Calculated properties

Calculations on Pd2TeCl2 in #72 with hybrid DFT (HSE06) yield a computed min. direct gap of 1.19 eV. Calculations on Rb2GeBr2Cl2 in #42 with hybrid DFT (HSE06) yield a computed min. direct gap of 2.49 eV. With r2SCAN+rVV10, we obtain for SiP3OF2 in #1 a computed min. direct gap of 0.94 eV. With DFT (r2SCAN), we obtain for InOBr in #59 a computed min. direct gap of 2.90 eV. Calculations on LuTiO3Br in C2/m with hybrid DFT (HSE06) yield a computed min. direct gap of 4.23 eV. With hybrid DFT (HSE06), we obtain for CdAlBO4 in #82 a computed min. direct gap of 5.31 eV. With DFT (r2SCAN), we obtain for 3R beta-CuSCN in #160 a computed min. direct gap of 2.81 eV. Experimentally, CuSCN (rhombohedral beta-CuSCN, R3m) has a smallest direct gap of 3.84 eV (film, UV-vis absorption). Calculations on Th2GeN2Se2 in #166 with r2SCAN+rVV10 yield a computed min. direct gap of 2.01 eV.